First-principles data

At the r2SCAN meta-GGA level, rock-salt GaN in Fm-3m shows a volume of 9.4 Å³/atom. In the lab, GaN (P63mc) shows a volume of 11.52 Å³/atom (diffraction).

According to r2SCAN meta-GGA, InAs in P4_2/mnm has a volume of 30.0 Å³/atom. Experiment gives InAs (F-43m) a volume of 27.79 Å³/atom (diffraction).

At the r2SCAN meta-GGA level, B3N2P in C222 shows a volume of 7.7 Å³/atom.

At the optB86b-vdW level, CaCu2Si in R-3m shows a volume of 17.7 Å³/atom.

At the r²SCAN+D3(BJ) level, β-SeO2 (biaxial ε∥ = -1.6%, (001) plane) shows a volume of 13.9 Å³/atom. Measurements on unstrained SeO2 (P42/mbc) find a volume of 14.75 Å³/atom (286 K, diffraction).

At the r2SCAN meta-GGA level, Cu2Si in P-62m shows a volume of 12.0 Å³/atom.

According to DFT (PBEsol), Ga3AlP4 in P3m1 has a volume of 20.2 Å³/atom.

According to HSE06 hybrid DFT, SrCdCu2As2 in P-3m1 has a volume of 19.9 Å³/atom.

At the HISS level, La2PtGe in Amm2 shows a volume of 26.5 Å³/atom.

At the DFT-LDA level, B2 VRu in Pm-3m (biaxial ε∥ = -3%, (111) plane) shows a volume of 12.5 Å³/atom. When unstrained VRu (Pm-3m) is measured, the volume is 13.37 Å³/atom (diffraction).

According to DFT (PBEsol), VIrSi in F-43m has a volume of 15.4 Å³/atom.

According to r2SCAN meta-GGA, MgZnS2 in Pmn2_1 has a volume of 21.9 Å³/atom.

At the HISS+SOC level, Pt2CdGa in P4/mmm shows a volume of 15.7 Å³/atom.

According to DFT (PBEsol), Ta2Ru in P-3m1 has a volume of 16.0 Å³/atom.

According to r2SCAN meta-GGA, Pd3WS3Se2 in Cm has a volume of 19.2 Å³/atom.

According to rev-vdW-DF2, orthorhombic SiS2 in Ibam (-0.75% uniaxial strain along [010]) has a volume of 24.1 Å³/atom. Experiment gives unstrained SiS2 (Ibam) a volume of 24.65 Å³/atom (diffraction).

At the PET-OMAD-S+D3(BJ) (machine-learned potential) level, montroydite (HgO) shows a volume of 15.4 Å³/atom. Experimentally, it has a volume of 16.07 Å³/atom (diffraction).

At the r²SCAN+D3(BJ) level, Ga4Te3Se in P3m1 (external pressure of 3 GPa) shows a volume of 26.6 Å³/atom.

According to HSE06 hybrid DFT, HfSiO4 in I4_1/amd (+0.5% strain applied along the [001] axis) has a volume of 10.8 Å³/atom. In experiments on unstrained HfSiO4 (I41/amd), the volume is 10.73 Å³/atom (diffraction).

At the PET-OMAD-S+D3(BJ) (machine-learned potential) level, Rb3K2AgBi2 in R-3m shows a volume of 36.6 Å³/atom.

According to AM05, Sc2Se2Te in Immm (biaxial ε∥ = +1%, (100) plane) has a volume of 26.6 Å³/atom.

According to r2SCAN meta-GGA, Al5N2PAs2 in R3m has a volume of 17.0 Å³/atom.

At the BEEF-vdW level, Ti2NbB2 in P4/mbm shows a volume of 12.1 Å³/atom.

According to HSE06 hybrid DFT, MgCd3Te4 in P3m1 (-1% uniaxial strain along [1-100]) has a volume of 34.8 Å³/atom.

At the SCAN+rVV10 level, Pt6AuBi in Fm-3m shows a volume of 16.1 Å³/atom.

According to r2SCAN meta-GGA, Mg2YPt2 in I4/mmm has a volume of 19.8 Å³/atom.

According to TPSS, TiPd2 in I4/mmm (-1% strain applied along the [001] axis) has a volume of 15.1 Å³/atom.

At the HSEsol level, TmBi2O4I in P4/mmm shows a volume of 17.6 Å³/atom. Measurements on it find a volume of 18.01 Å³/atom (diffraction).

According to MACE-MPA-0 (machine-learned potential), In2TeMoO8 in Cmmm has a volume of 12.9 Å³/atom.

According to DFT (PBEsol), TlGaCl5F in P1 has a volume of 22.0 Å³/atom.

According to PET-MAD-S 1.6 (machine-learned potential), C15 TiCo2 (biaxial ε∥ = +1%, (110) plane) has a volume of 12.0 Å³/atom. Measurements on unstrained TiCo2 (Fd-3m) find a volume of 12.55 Å³/atom (diffraction).

According to SevenNet-l3i5 (machine-learned potential), CsRbSn2O3 in R-3m (external pressure of 1.5 GPa) has a volume of 24.6 Å³/atom.